Computed values

* In2S3 (R-3c), +4.5% shear strain between [0001] and [1-100]: HSE calculated band gap Eg 1.5 eV; vs lab value: unstrained In2S3 (β, I41/amd): band gap = 2.0 eV (direct)
* Ta4Ni3 (P6/mmm): GGA-PBEsol stiffness matrix element C33 455.3 GPa, stiffness matrix element C44 95.13 GPa, ν (Hill average) 0.269, longitudinal acoustic velocity (polycrystalline average) 5.164 km/s, S-wave velocity of the polycrystalline material 2.905 km/s, elastic-constant Debye temperature TD 396.0 K
* Ba2Ti3O8 (C2/m): HSE calculated density 4.870 g/cm^3, mean NN distance 2.021 Å, lattice parameter a 12.43 Å, length of lattice vector b 6.174 Å, c lattice constant 5.162 Å, lattice angle β of the conventional cell 109.8 °; vs lab value: Ba2Ti3O8 (phase not stated): density = 5.91 g/cm³
* TiCoAl2 (P4/mmm): rSCAN magnetization M 0.4 μ_B/atom
* HP-bismuth oxide, biaxial ε∥ = +0.8%, (0001) plane: r²SCAN ε(0) 38; vs lab value: unstrained Bi2O3 (P21/c): static permittivity = 18.2 (298 K, at 2 MHz)
* Cs2TlTaSe4 (I-42m): MACE-MPA-0 (machine-learned potential) atomic volume 38 Å³/atom
* TiAu2 (P2/m): HSE atomic volume 17 Å³/atom; vs lab value: TiAu2 (I4/mmm): volume = 16.74 Å³/atom (diffraction)
* B2 CoAl (Pm-3m): PBEsol+DMFT maximum dynamically screened moment of a d shell in the paramagnetic state 0.137 Bohr magnetons, largest instantaneous d-electron local moment 1.314 Bohr magnetons, quasi-particle mass in units of the bare band mass 1.381
* LaAlTa2O8 (Cmmm): MS1 reciprocal of the direction-averaged inverse hole effective mass 2.784 m₀
* SrCaAuSb (F-43m): BEEF-vdW (remark: doubtful) CBM effective mass 0.30 m₀
* lithium gallium telluride (P3m1): r²SCAN+rVV10 enthalpy of formation -0.3 eV/atom
* LaMo2Sn2C (P4/mmm): vdW-DF3-opt2 atomic volume 19 Å³/atom
* CuHg2GaSe4 (I-4), [110], [001] shear strain component = +0.75%: HSE calculated minimum direct band gap 0.458 eV
* NaGaH (R-3m): r²SCAN (remark: doubtful) mean NN distance 1.908 Å
* LaCuGe (P-6m2): r²SCAN calculated density 6.905 g/cm^3, mean NN distance 2.712 Å, lattice parameter a 4.239 Å, c lattice constant 4.251 Å, avg. NN distance at the La site (12 neighbors) 3.241 Å
* NiSbO2 (C2221), [100] axis strained uniaxially by +1%: GGA-PBEsol atomic volume 13 Å³/atom
* Cu2ScInW4O16 (C2): optB88-vdW (remark: doubtful: it includes the strain energy of another functional's geometry) enthalpy of formation -2.2 eV/atom
* Nb2CoIr3 (R-3m): r²SCAN average DOS within approximately ±0.2 eV of the Fermi level 1.121 states/eV per atom, DOS spin polarization near EF -10.72 %, maximum local spin moment 1.725 Bohr magnetons
* K3RbGe2As4 (Cm), uniaxial [100] strain of +2%, laterally clamped: HSE calculated minimum direct band gap 1.812 eV
* InGaB2N4 (I-42m): r²SCAN+D3(BJ) enthalpy of formation -0.4 eV/atom
* As2Se3 (C2/m): GLLB-SC calculated band gap Eg 1.1 eV; vs lab value: As2Se3 (phase not stated): optical gap = 1.78 eV (single crystal, 298 K, photon energy where absorption coefficient is 100 cm-1)
* CoPdGe4 (R-3m), biaxial ε∥ = -3%, (0001) plane: MGGAC average DOS within approximately ±0.2 eV of the Fermi level 0.273 states/eV per atom
* LaTiSi3 (P63/mmc): r²SCAN calculated density 4.660 g/cm^3, mean NN distance 2.596 Å, lattice parameter a 6.153 Å, c lattice constant 5.891 Å, avg. NN distance at the Ti site (8 neighbors) 2.693 Å
* RhPt2Zn (Cmmm), -4.5% biaxial strain in (001), no Poisson relaxation: r²SCAN+SOC calculated band gap Eg 0.0 eV
* Ba3Hf2ZrO9 (P-3m1): LDA (remark: doubtful: it includes the strain energy of another functional's geometry) enthalpy of formation -3.8 eV/atom
* IrCu3 (Pm-3m): r²SCAN+rVV10 avg. Fermi velocity vF 3.852 10⁵ m/s
* K2PtS2 (Immm): WC atomic volume 24 Å³/atom; vs lab value: volume = 23.82 Å³/atom (diffraction)
* Hf3TiCN3 (Amm2): HISS+SOC average DOS within approximately ±0.2 eV of the Fermi level 0.252 states/eV per atom
* MgCdZn2Te4 (P-42m): DD-RSH-CAM+SOC calculated band gap Eg 2.2 eV
* SrSn2Te3 (C2/m): AM05 atomic volume 33 Å³/atom
* Y5GaN6 (P2/m): r²SCAN calculated minimum direct band gap 0.891 eV
* SrGaH5 (F-43m), on the lattice of BaGaH5: HSE calculated minimum direct band gap 3.858 eV